Simulation summary

S2SeY4 (R-3m)
functional: r2SCAN
bulk elastic modulus: 77 GPa

Ga2Lu6N (Fm-3m)
functional: HSE06
bulk elastic modulus: 70 GPa

S2Se2SnZn3 (Cmm2)
functional: PBEsol+D3(BJ)
remark: doubtful: it relaxed to a cell whose proportions differ from the given one's by over 8%
bulk elastic modulus: 56 GPa

C2N2Se3 (Pnma), lattice fixed to that of C2N2S3
functional: rVV10
bulk elastic modulus: 31 GPa

Co4GeIr4Si3 (Pm)
functional: PET-OMat-S (machine-learned potential)
bulk elastic modulus: 231 GPa

C2Mo3 (Cmcm), lattice fixed to that of Fe3C2
functional: SevenNet-0 (machine-learned potential)
bulk elastic modulus: 547 GPa

PTi (Fm-3m)
functional: GAM
bulk elastic modulus: 131 GPa

Lu2Ge2O7 (P43212)
functional: MACE-MPA-0 (machine-learned potential)
bulk elastic modulus: 145 GPa

AgCoNi2Pd4 (P4mm)
functional: EAM (force field)
bulk elastic modulus: 160 GPa

GaSeO (P1)
functional: MACE-MPA-0 (machine-learned potential)
remark: doubtful
bulk elastic modulus: 60 GPa

CdHg4S3Te2 (Imm2)
functional: PBEsol
bulk elastic modulus: 51 GPa

LiMgPbPt (F-43m)
functional: HSE06
bulk elastic modulus: 80 GPa

Cl4CsIn2Tl (P2/m), lattice fixed to that of RbTlIn2Cl4
functional: PBEsol
bulk elastic modulus: 26 GPa

NaO6Pb2Sc (R3)
functional: SevenNet-l3i5+D3(BJ) (machine-learned potential)
bulk elastic modulus: 105 GPa

cubic antiperovskite Ca3GeO (Pm-3m)
functional: PBEsol
bulk elastic modulus: 63 GPa

F3InV (Pm-3m)
functional: MACE-MPA-0 (machine-learned potential)
bulk elastic modulus: 64 GPa

C14H20MnN2O10 (P-1)
functional: rVV10
bulk elastic modulus: 21 GPa

antifluorite GeMg2 (Fm-3m)
functional: LDA
bulk elastic modulus: 56 GPa
expt.: bulk modulus = 54.6 GPa (single crystal, from measured single-crystal elastic constants)

Al3As4In (I4/mmm)
functional: r2SCAN
bulk elastic modulus: 84 GPa

CdO4Rb2Ti (I-4)
functional: PBEsol
bulk elastic modulus: 45 GPa

Cr4TaW4 (I4/mmm)
functional: SevenNet-0 (machine-learned potential)
bulk elastic modulus: 270 GPa

SrMoCO2 (P4/mmm)
functional: PET-OMAD-S (machine-learned potential)
bulk elastic modulus: 188 GPa

CuAlSnSe4 (Imma)
functional: MACE-MPA-0 (machine-learned potential)
bulk elastic modulus: 58 GPa

AlF6Rb2 (P-3m1), P = 15 GPa
functional: PET-MAD-S 1.6 (machine-learned potential)
bulk elastic modulus: 105 GPa